Simulation summary

NbAlMg₄O₈ (space group F4̄3m) by hybrid DFT (HSE06) => computed energy gap 5.34 eV
Tl₂AlZn₃Y₃La₃ (space group Imm2) by DFT (PBEsol) => computed energy gap 0.00 eV
CaIrO3-type MgSiO₃ by HSE12s => computed energy gap 7.61 eV; vs experimental value: MgSiO3 (enstatite, Pbca): band gap 8.8 eV (300 K, normal-incidence specular reflectance)
IrVGe (space group F4̄3m) by hybrid DFT (HSE06) => computed energy gap 1.30 eV
CuScS₂ (space group P4̄2₁m) by hybrid DFT (HSE06) => computed energy gap 1.80 eV; vs experimental value: CuScS2 (P3m1): band gap 2.05 eV (powder, diffuse reflection spectroscopy)
Pd₂Ta (space group Immm), -1.5% biaxial strain in the (100) plane by r2SCAN+rVV10 => computed energy gap 0.00 eV
delafossite InCuO₂ (space group R3̄m), +1% uniaxial strain along [0001] by evGW@r2SCAN => computed energy gap 2.03 eV
Mg₅In (space group P4/mmm) by LAK => computed energy gap 0.00 eV
V₆Pb₂BaO₁₈ (space group C2), +3% shear strain between [001] and [010] by AM05 => computed energy gap 2.68 eV
defect chalcopyrite Ga₂MnSe₄, -2.4% biaxial strain in the (001) plane by mBJ => computed energy gap 1.86 eV; vs experimental value: unstrained Ga2MnSe4 (defective chalcopyrite, I-4): band gap 2.67 eV (single crystal, 0 K, temperature-dependent optical absorption)
CaLa2Te3 (space group P-3m1), +5.4% shear strain between [0001] and [1-100] by HSE03 => computed energy gap 0.00 eV
CuCa₂Sr (space group P4mm), on the lattice of SrCa2Au by hybrid DFT (HSE06) => computed energy gap 0.00 eV
RbN₃ (space group R3̄m) by evGW0@r2SCAN => computed energy gap 7.11 eV
HgCdSr₄P₂As₂ (space group Pm) by SCAN => computed energy gap 0.33 eV
W₂InCsO₈ (space group P3̄m1), -2% biaxial strain in the (10-10) plane by DFT (r2SCAN) => computed energy gap 5.20 eV
Zr₅Ta₃ (space group P4/mmm), on the lattice of Ta3Nb5 by LDA (VWN) => computed energy gap 0.00 eV
PtTiSi (space group F4̄3m) by rev-vdW-DF2 => computed energy gap 0.95 eV
Pb₂SrCs₂Se₄ (space group C2/m) by hybrid DFT (HSE06) => computed energy gap 1.71 eV
Zr₄S₂TeSe₅ (space group P1) by HSEsol+SOC => computed energy gap 0.47 eV
orthorhombic NiGe (space group Pnma), +0.8% biaxial strain in the (010) plane by hybrid DFT (HSE06) => computed energy gap 0.00 eV
SrPd2Si2 (space group I4/mmm) by TPSS => computed energy gap 0.00 eV
La4Ag3Zn (space group P4/mmm), at 4 GPa by DFT (r2SCAN) => computed energy gap 0.00 eV
ZnHg₃PbS₅ (space group R3m) by DFT (r2SCAN) => computed energy gap 0.41 eV
HBr phase III (space group Cmc2₁), at 1 GPa by TASK => computed energy gap 6.22 eV
Sr2Se3 (space group I41md), at 4 GPa by hybrid DFT (HSE06) => computed energy gap 1.11 eV
MgZnGe2P4 (space group I-4), on the lattice of MgCdGe2P4 by hybrid DFT (HSE06) => computed energy gap 1.76 eV
NbLaMg₂O₆ (space group R3) by B1WC => computed energy gap 5.07 eV
Li2MgZnN2 (space group R3m) by BEEF-vdW => computed energy gap 1.34 eV
Ge₆SiC (space group R3m), -1% uniaxial strain along [0001] by HISS => computed energy gap 0.00 eV
Zn₄Hg₂S₅Se (space group R3m), -1% biaxial strain in the (0001) plane by hybrid DFT (HSE06) => computed energy gap 1.51 eV
CaCu2GeSi (space group I4mm) by hybrid DFT (HSE06) => computed energy gap 0.00 eV
SnMg₂SiAs₄ (space group I4̄) by BEEF-vdW => computed energy gap 0.90 eV